Computed values

compound  symmetry  system  experiment  method  remark  result
AlN (aluminium nitride)  -  -  band gap = 5.9 eV (wurtzite, 300 K)  HSE06  -  calculated largest eigenvalue gap in the neighborhood of the Fermi level 5.619 eV; calculated energy gap between occupied and unoccupied states 5.619 eV
Ag$_{2}$CdZn$_{3}$Ga$_{2}$S$_{8}$  P1, no. 1  -  -  HSE06  -  calculated largest eigenvalue gap in the neighborhood of the Fermi level 2.627 eV; calculated energy gap between occupied and unoccupied states 2.627 eV
wurtz-stannite Ag$_{2}$CdSnS$_{4}$  -  Si substituting for Sn, 1/4 substitution  -  revM06  -  calculated largest eigenvalue gap in the neighborhood of the Fermi level 3.118 eV; calculated energy gap between occupied and unoccupied states 3.118 eV
SrAl4O7  C2/c  -  SrAl4O7 (C2/c): optical gap = 5.11 eV (powder, doped with 15% Dy3+, combustion synthesis, UV absorption)  rev-vdW-DF2  -  calculated largest eigenvalue gap in the neighborhood of the Fermi level 3.793 eV; calculated energy gap between occupied and unoccupied states 3.793 eV
PtSi$_{3}$As$_{2}$  P1, no. 1  Ge substituting for Si (site 1 of 6), 1/18 substitution  -  HSE06  -  calculated largest eigenvalue gap in the neighborhood of the Fermi level 0.760 eV; calculated energy gap between occupied and unoccupied states 0.760 eV
Gd$_{2}$Sn$_{2}$O$_{7}$ (gadolinium stannate)  Fd-3m, no. 227  Se substituting for O (next to 4 Gd), 1/28 substitution  undoped Gd2Sn2O7 (Fd-3m): band gap = 4.9 eV (experimental value quoted from Pei et al.)  PBEsol  -  calculated largest eigenvalue gap in the neighborhood of the Fermi level 2.103 eV; calculated energy gap between occupied and unoccupied states 2.103 eV
MgHgSn$_{2}$As$_{4}$  I-4, no. 82  In substituting for Sn (site 1 of 2), 1/8 substitution  -  HSE06  -  calculated largest eigenvalue gap in the neighborhood of the Fermi level 0.425 eV; calculated energy gap between occupied and unoccupied states 0.000 eV
Sr$_{2}$SiCN$_{4}$  C2/m, no. 12  -  -  HSE06  -  calculated largest eigenvalue gap in the neighborhood of the Fermi level 2.519 eV; calculated energy gap between occupied and unoccupied states 2.519 eV
Cu₂ZnGeS₂Se₂  Pmn2₁  -  Cu2ZnGeS2Se2 (alloy, I-4): band gap = 1.69 eV (film, external quantum efficiency edge)  HSE06  -  calculated largest eigenvalue gap in the neighborhood of the Fermi level 1.505 eV; calculated energy gap between occupied and unoccupied states 1.505 eV
NaGaBr4  Pnma  Te substituting for Br (site 1 of 3), 1 in 16  -  B3LYP  -  calculated largest eigenvalue gap in the neighborhood of the Fermi level 1.849 eV; calculated energy gap between occupied and unoccupied states 1.681 eV; total spin moment m$_{s}$ of the cell 1 μB; maximum local spin moment 0.618 μB
BaCu2GeS4  P3121  neutral S vacancy (site 2 of 2), 24-atom cell  undoped BaCu2GeS4 (P3121): band gap = 2.47 eV (powder)  DD-RSH-CAM  -  calculated largest eigenvalue gap in the neighborhood of the Fermi level 2.929 eV; calculated energy gap between occupied and unoccupied states 2.929 eV
Si$_{8}$CGe$_{7}$  Cm, no. 8  Sb substituting for Si (site 6 of 6), 1/24 substitution  -  r2SCAN  -  calculated largest eigenvalue gap in the neighborhood of the Fermi level 0.228 eV; calculated energy gap between occupied and unoccupied states 0.000 eV
Hf$_{4}$ZrSSe$_{9}$  P3m1, no. 156  neutral Zr-on-Hf antisite (site 4 of 4), 45-atom simulation cell  -  r2SCAN+D3(BJ)  -  calculated largest eigenvalue gap in the neighborhood of the Fermi level 0.707 eV; calculated energy gap between occupied and unoccupied states 0.707 eV
MgCdZn$_{2}$S$_{4}$  I-42m, no. 121  Cu substituting for Zn, 1/8 substitution  -  HSE06  -  calculated largest eigenvalue gap in the neighborhood of the Fermi level 2.487 eV; calculated energy gap between occupied and unoccupied states 0.000 eV; total spin moment m$_{s}$ of the cell 1 μB; maximum local spin moment 0.356 μB
Ge$_{3}$SiC$_{4}$  P-6m2, no. 187  neutral vacancy on the Ge sublattice (site 2 of 2), 32-atom simulation cell  -  rVV10  -  calculated largest eigenvalue gap in the neighborhood of the Fermi level 0.274 eV; calculated energy gap between occupied and unoccupied states 0.000 eV
KBaCoH$_{6}$  F-43m, no. 216  neutral vacancy on the H sublattice, 36-atom simulation cell  -  r2SCAN+rVV10  -  calculated largest eigenvalue gap in the neighborhood of the Fermi level 1.453 eV; calculated energy gap between occupied and unoccupied states 1.453 eV
K$_{2}$SrThSe$_{4}$  P2/m, no. 10  -  -  HSE06  -  calculated largest eigenvalue gap in the neighborhood of the Fermi level 2.805 eV; calculated energy gap between occupied and unoccupied states 2.805 eV
SiSn  P3m1, no. 156  -  -  HSE06  -  calculated largest eigenvalue gap in the neighborhood of the Fermi level 0.834 eV; calculated energy gap between occupied and unoccupied states 0.834 eV
stannite Cu2CdSiTe4  I-42m  V substituting for Cd, 1 in 4  -  HSE06  doubtful: the run may have ended in a false, metastable or unconverged electronic or spin state  calculated largest eigenvalue gap in the neighborhood of the Fermi level 0.457 eV; calculated energy gap between occupied and unoccupied states 0.000 eV
Ir4SnP11  Pmm2  close pair  -  HSE06  -  calculated largest eigenvalue gap in the neighborhood of the Fermi level 0.210 eV; calculated energy gap between occupied and unoccupied states 0.000 eV
BaTl$_{2}$Cr$_{2}$O$_{8}$  R-3m, no. 166  neutral native Ba interstitial, 26-atom simulation cell  -  HSE06  doubtful  calculated largest eigenvalue gap in the neighborhood of the Fermi level 1.625 eV
K$_{2}$PtTe$_{2}$  C2/m, no. 12  neutral vacancy on the Pt sublattice, 35-atom simulation cell  -  B1WC  -  calculated largest eigenvalue gap in the neighborhood of the Fermi level 0.892 eV
akimotoite (magnesium metasilicate)  -  -  MgSiO3 (enstatite, Pbca): band gap = 8.8 eV (300 K, normal-incidence specular reflectance)  DSH  -  calculated largest eigenvalue gap in the neighborhood of the Fermi level 10.14 eV; calculated energy gap between occupied and unoccupied states 10.14 eV
MgCdSTe  I212121  As substituting for S, 1 in 8  -  PBEsol+D3(BJ)  -  calculated largest eigenvalue gap in the neighborhood of the Fermi level 0.891 eV; calculated energy gap between occupied and unoccupied states 0.027 eV
Ruddlesden-Popper distrontium titanate  I4/mmm, no. 139  -  band gap = 3.52 eV (powder, 295 K, diffuse reflectance)  DD-r2SCANH  -  calculated largest eigenvalue gap in the neighborhood of the Fermi level 4.306 eV; calculated energy gap between occupied and unoccupied states 4.306 eV
SrAl$_{2}$As$_{2}$  R-3m, no. 166  neutral vacancy on the Sr sublattice, 35-atom simulation cell  -  r2SCAN  -  calculated largest eigenvalue gap in the neighborhood of the Fermi level 0.439 eV; calculated energy gap between occupied and unoccupied states 0.000 eV
Pb$_{7}$Se$_{4}$Te$_{3}$  Cm, no. 8  -  -  HSE06  -  calculated largest eigenvalue gap in the neighborhood of the Fermi level 0.794 eV; calculated energy gap between occupied and unoccupied states 0.794 eV
SiO$_{2}$ (silicon(IV) oxide)  P6$_{3}$22, no. 182  -  SiO2 (quartz, P3121): band gap = 9.0 eV (approximate)  HSEsol  -  calculated largest eigenvalue gap in the neighborhood of the Fermi level 7.322 eV; calculated energy gap between occupied and unoccupied states 7.322 eV
BaAg2GeSe4  I222  Sn substituting for Ge, 1 in 4  undoped BaAg2GeSe4 (orthorhombic, I222): band gap = 1.57 eV  HSE06  -  calculated largest eigenvalue gap in the neighborhood of the Fermi level 1.028 eV; calculated energy gap between occupied and unoccupied states 1.028 eV
SrBPO5  P3121  neutral He interstitial, 24-atom cell  -  RS-DDH  -  calculated largest eigenvalue gap in the neighborhood of the Fermi level 9.723 eV; calculated energy gap between occupied and unoccupied states 9.723 eV
RbMg$_{4}$Bi$_{3}$  P4/mmm, no. 123  Sr substituting for Rb, 1/4 substitution  -  HSE06  -  calculated largest eigenvalue gap in the neighborhood of the Fermi level 0.595 eV; calculated energy gap between occupied and unoccupied states 0.000 eV
Mg$_{3}$Cd$_{4}$S$_{6}$Se  Cm, no. 8  -  -  r2SCANh  -  calculated largest eigenvalue gap in the neighborhood of the Fermi level 2.656 eV; calculated energy gap between occupied and unoccupied states 2.656 eV